Computed values

compound; symmetry; system; method; remark; top zone-centre optical mode [1/cm]; experiment
hcp Ag; -; -; PBE; without LO-TO splitting; 173; -
D022 Al3Nb; I4/mmm; -; PBEsol; without LO-TO splitting; 361; -
As2CaMg2; P-3m1; at 3 GPa; PBEsol; without LO-TO splitting; 296; -
HfSiC2; R3m; -1.2% biaxial strain in the (0001) plane; PBEsol; without LO-TO splitting; 789; -
AlGa2P3; I-4m2; -; PBEsol; without LO-TO splitting; 444; -
ε-FeSi; -; -; PET-OMAD-S (machine-learned potential); without LO-TO splitting; 467; highest zone-centre phonon 436 cm⁻¹ (cubic B20, Raman scattering)
PtTa2W; P4/mmm; -; PET-OMat-S (machine-learned potential); without LO-TO splitting; 183; -
α-Ti; -; at 6 GPa; PBEsol; without LO-TO splitting; 222; -
zinc blende Si0.5Ge0.5; -; -2.4% biaxial strain in the (001) plane; GFN1-xTB (tight binding); without LO-TO splitting; 350; Si0.5Ge0.5 (diamond-type random alloy, Fd-3m): highest zone-centre phonon 490 cm⁻¹ (film, 300 K, Raman scattering)
HfPbPd; F-43m; -; PET-OMAD-S (machine-learned potential); without LO-TO splitting; 176; -
Co2RhTa; P4/mmm; -; PET-OMAD-S (machine-learned potential); without LO-TO splitting; 253; -
ordered Mg0.5Zn0.5O; P3m1; -; revPBE; without LO-TO splitting; 510; -
BGaSb2; P-4m2; -; PET-OMAD-S (machine-learned potential); without LO-TO splitting; 516; -
Cs2NaInF6; Fm-3m; -; PET-OMAD-S (machine-learned potential); without LO-TO splitting; 469; -
AsNb; I4_1md; at 5 GPa; PBEsol; without LO-TO splitting; 287; AsNb (body-centred tetragonal, non-centrosymmetric (C4v), I41md) at ambient pressure: highest zone-centre phonon 275 cm⁻¹ (single crystal, 300 K, Raman spectroscopy)
Al2AsInP2; I-4m2; -; PBEsol; without LO-TO splitting; 418; -